| crystal | symmetry | system | observed | theory | remark | result |
|---|---|---|---|---|---|---|
| Mn3Sn | P63/mmc | +1.6% biaxial strain in the (0001) plane | unstrained Mn3Sn (P63/mmc): ordered moment 3 μB (for Mn, by neutron diffraction) | PBE | - | largest local spin magnetic moment μ_spin 1.676 μB |
| W4SeTe7 | Pm | +1.5% biaxial strain in the (001) plane | - | LDA | - | volume per atom 24.2 Å^3/atom |
| C4PbSi3 | P3m1 | under uniaxial strain of +0.75% in the [11-20] direction | - | PBEsol | - | strain energy 0.706 meV atom⁻¹; uniaxial stress (tension positive) 2.543 GPa |
| 2H-CSi | P63mc | -1.5% biaxial strain parallel to (0001) | unstrained CSi (P63mc): volume 10.34 Å³/atom (diffraction) | PBE | - | volume per atom 10.3 Å^3/atom |
| Be2InN2Cl | P-6m2 | - | - | RPBE | doubtful | reciprocal of the direction-averaged inverse hole effective mass 0.898 m_0 |
| Sn4STe3 | Pm | - | - | PBEsol | - | cell parameter a 7.552 angstrom; cell parameter along the b axis 4.355 angstrom; lattice parameter c 7.634 angstrom; mass density 6.244 g cm⁻³; mean nearest-neighbour distance 2.939 angstrom; cell angle beta (conventional cell) 109.5 degrees |
| MgO2Zn | R-3m | under uniaxial strain of -0.8% in the [1-100] direction | - | PBEsol | - | lowest zone-center optical phonon frequency (negative if imaginary) 161.1 cm^-1; average high-frequency dielectric constant 4.020; polarization-averaged long-wavelength refractive index 2.005 |
| SnSi4C5 | R3m | +0.5% biaxial strain in the (0001) plane | - | SevenNet-l3i5 (machine-learned potential) | - | volume per atom 11.7 Å^3/atom |